Computed values

monoclinic In2ZrF6 (space group C2/m), +2% uniaxial strain along [100] / r²SCAN (remark: without LO-TO splitting) / top optical phonon: 577 cm⁻¹
hexagonal BaCd2 (space group P6/mmm) / optB88-vdW / volume: 32.3 Å³ per atom
SrRuZnH6 (space group R3m) / r²SCAN+D3(BJ)+SOC (remark: doubtful) / mean electron mass: 0.85 electron masses
monoclinic Mg2HgSeTe2 (space group Cm) / HSE12s / theoretical smallest direct gap: 1.943 eV
cubic AlNbO4 (space group F-43m) / SOGGA / mean electron mass: 2.26 electron masses
rhombohedral In2B2P3Sb (space group R3m) / PET-MAD-S 1.6 (machine-learned potential) / bulk modulus: 82 GPa
NaAgZnSnS4 (space group I-4) / HSE / energy of formation: -0.70 eV per atom
Hg5Cu (space group P4/mmm) / optB88-vdW / density of states within about 0.2 eV of the Fermi level: 0.332 states/eV per atom
Al2S3 (space group C2/m), -3% biaxial strain in the (001) plane / r²SCAN+D3(BJ) / lowest optical phonon at the zone centre (negative if imaginary): 62.67 cm⁻¹
tetragonal ZrGa2Al (space group I-4m2) / r²SCAN / resistivity times mean free path, ρλ (in the basal plane): 15.08 10⁻¹⁶ Ω m² / resistivity times mean free path, ρλ (along c): 17.31 10⁻¹⁶ Ω m²
tetragonal Ti3Mo2Pt (space group P4/mmm), at 2 GPa / r²SCAN / volume: 15.5 Å³ per atom
CuZnAs (space group P63mc), +2.4% biaxial strain in the (11-20) plane / r²SCAN / theoretical band gap: 0.00 eV
orthorhombic TlNbO4 (space group Pnc2), on the lattice of InNbO4 / HSE / theoretical smallest direct gap: 3.843 eV
hexagonal GaBNAs (space group P-6m2), at 1.5 GPa / r²SCAN+D3(BJ) / volume: 15.3 Å³ per atom
tetragonal scheelite BiVO4, +3% biaxial strain in the (110) plane / GGA-PBEsol (remark: without LO-TO splitting) / top optical phonon: 800 cm⁻¹ [observed: unstrained BiVO4 (C2/c): highest zone-centre phonon 831 cm⁻¹ (295 K, Raman scattering)]
orthorhombic MgHgTe2 (space group Pmn21) / r²SCAN / lowest optical phonon at the zone centre (negative if imaginary): 17.33 cm⁻¹ / mean lattice thermal conductivity at 300 K: 1.208 W/(m K) / mean lattice thermal conductivity at 300 K with a single isotope of each element: 1.216 W/(m K)
orthorhombic TiWCN (space group Amm2) / SevenNet-0 (machine-learned potential) / volume: 10.4 Å³ per atom
MgTl2SnS4 (space group I-42m) / GGA-PBEsol / mean electron mass: 0.34 electron masses
rhombohedral InSbGeTe4 (space group R3m), -1% biaxial strain in the (0001) plane / rVV10 / lowest optical phonon at the zone centre (negative if imaginary): 20.11 cm⁻¹
trigonal BaCu2GeS4 (space group P3121), +1.6% biaxial strain in the (0001) plane / r²SCAN / lattice constant a: 6.326 Å / lattice constant c: 15.28 Å / density: 4.377 g/cm³ / mean distance to the nearest neighbour: 2.390 Å / shortest distance from Ba to its first shell of neighbours: 3.162 Å / longest distance from Ba to its first shell of neighbours: 4.034 Å [observed: unstrained BaCu2GeS4 (P3121): a = 6.209 Å (single crystal, 296 K, single-crystal X-ray diffraction); unstrained BaCu2GeS4 (trigonal): density 4.32 g/cm³ (directly measured, not X-ray)]
orthorhombic InGaNSb (space group Pmn21) / N12-SX / theoretical band gap: 0.00 eV
trigonal RbPtO6Cl (space group P312), +0.5% uniaxial strain along [0001] / r²SCAN / energy relative to the unstrained cell: 0.079 meV/atom / uniaxial stress, positive in tension: 0.341 GPa
BeMg2Zn2Te5 (space group R3m), -1.2% uniaxial strain along [1-100] / r²SCAN / energy relative to the unstrained cell: 0.735 meV/atom / uniaxial stress, positive in tension: -0.669 GPa
trigonal W3MoS3Se5 (space group P3m1), +2% biaxial strain in the (0001) plane, other dimensions held / HISS / theoretical band gap: 0.68 eV